Calculations on ordered Mg0.25Zn0.75O in Pm with PBEsol yield a mean electron mass of 0.20 m_e. Calculations on the (100) face of TiBrCl in P4/nmm (4.4 Å slab) with LDA yield a net moment of 0.67 μB/atom. Calculations on Ti in Fm-3m with MEAM (force field) yield a volume of 17.6 Å³/atom. Experiment gives Ti (P63/mmc) a volume of 17.66 Å³/atom (diffraction). Calculations on WTeMoO9 in P3m1 with PBEsol (remark: doubtful: the cell and its end members may not have kept one structure) yield an energy of mixing from W2MoO9 and Te2MoO9 in the P-3m1 structure of -25.47 meV/atom. With PBE, we obtain for a neutral cadmium vacancy (site 2 of 2) in Cd2Zn3S4Se in Cm (simulation box of 30 atoms) (remark: doubtful: the moment doesn't fit the electron count, so bands are partly filled on this k-mesh) a theoretical widest gap near the Fermi level of 1.149 eV and a theoretical gap between filled and empty levels of 0.000 eV. Calculations on the (11-20) face of AgCuBr2 in R3m (4.2 Å slab) with PBE yield a surface energy of 0.04 J/m2. With PBE, we obtain for YScSi2O7 in C2 a theoretical widest gap near the Fermi level of 4.609 eV and a theoretical gap between filled and empty levels of 4.609 eV. With PBE, we obtain for Co2PtNiAl4 in Amm2 a lattice constant a of 4.139 Å, a lattice constant b of 5.879 Å, a lattice constant c of 8.316 Å, a density of 7.870 g/cm³, a mean distance to the nearest neighbour of 2.507 Å and a mean distance from Ni to its 14 nearest neighbours of 2.714 Å.